First-principles data

[rVV10] TiMo2Se6 (P3m1, No. 156): volume = 21.7 Å³ per atom
[AM05] rhombohedral KNbO3 (R3m): volume = 12.9 Å³ per atom [measured: KNbO3 (P4mm): volume = 12.98 Å³/atom (diffraction)]
[r²SCAN+SOC] PbLaS2F (P4/nmm, No. 129): volume = 24.3 Å³ per atom
[r²SCAN+rVV10] ScNbMoGa (P4mm, No. 99), -0.5% biaxial strain parallel to (110): volume = 17.4 Å³ per atom
[PET-OMat-S (machine-learned potential)] CaPtSiGe2 (I4mm, No. 107): volume = 19.5 Å³ per atom
[r²SCAN+D3(BJ)-ATM] ordered Mg0.5Cd0.5SiP2 (I-4, No. 82): volume = 20.8 Å³ per atom
[TM] BaPdCuGa (R3m, No. 160), +1.5% biaxial strain parallel to (0001): volume = 23.2 Å³ per atom
[SG4] ordered GaP0.5As0.25Sb0.25 (P3m1, No. 156), -1% [1-100] uniaxial strain: volume = 22.5 Å³ per atom
[r²SCAN] ordered InP0.6Sb0.4 (I-4m2, No. 119): volume = 29.3 Å³ per atom
[r²SCAN] MoSi2-type Cr2Al, -2% [100] uniaxial strain: volume = 12.2 Å³ per atom
[GGA-PBEsol] ZnHfN2 (I-42d, No. 122): volume = 13.3 Å³ per atom
[r²SCAN] TiVSi2 (Immm, No. 71): volume = 13.6 Å³ per atom
[rev-vdW-DF2] SiTe (Cmc21, No. 36): volume = 28.3 Å³ per atom
[r²SCAN] ordered Mg0.2Hg0.6Zn0.2Te (R3m, No. 160), -1.2% [11-20] uniaxial strain: volume = 33.6 Å³ per atom
[SCAN+rVV10] SiSSe (Ima2, No. 46), +1% biaxial strain parallel to (010) (remark: doubtful: it relaxed to a cell whose proportions differ from the given one's by over 8%): volume = 26.6 Å³ per atom
[GGA-PBEsol] ordered Cs2Se0.5Te0.5 (R-3m, No. 166): volume = 52.1 Å³ per atom
[SevenNet-0 (machine-learned potential)] Li2BiAsO6 (C2): volume = 12.0 Å³ per atom
[GGA-PBEsol] Ba2Mg3Ge (R-3m, No. 166): volume = 28.8 Å³ per atom
[r²SCAN+D3(BJ)] GaSeCl (P21/m, No. 11): volume = 26.1 Å³ per atom
[WC] scheelite-type LaAsO4: volume = 13.3 Å³ per atom
[PET-OMAD-S (machine-learned potential)] ordered In0.4Al0.6As0.2P0.8 (R3m, No. 160): volume = 22.8 Å³ per atom
[MACE-MPA-0 (machine-learned potential)] TaV2N3 (P63mc) (remark: doubtful: it relaxed to a cell whose proportions differ from the given one's by over 8%): volume = 11.2 Å³ per atom
[TPSS] quartz (SiO2) (P3221, No. 154), under 1.5 GPa pressure: volume = 13.0 Å³ per atom [measured: SiO2 (P3221) at ambient pressure: volume = 12.55 Å³/atom (diffraction)]
[PET-OMat-S (machine-learned potential)] NiAuSn2 (P-3m1, No. 164): volume = 20.2 Å³ per atom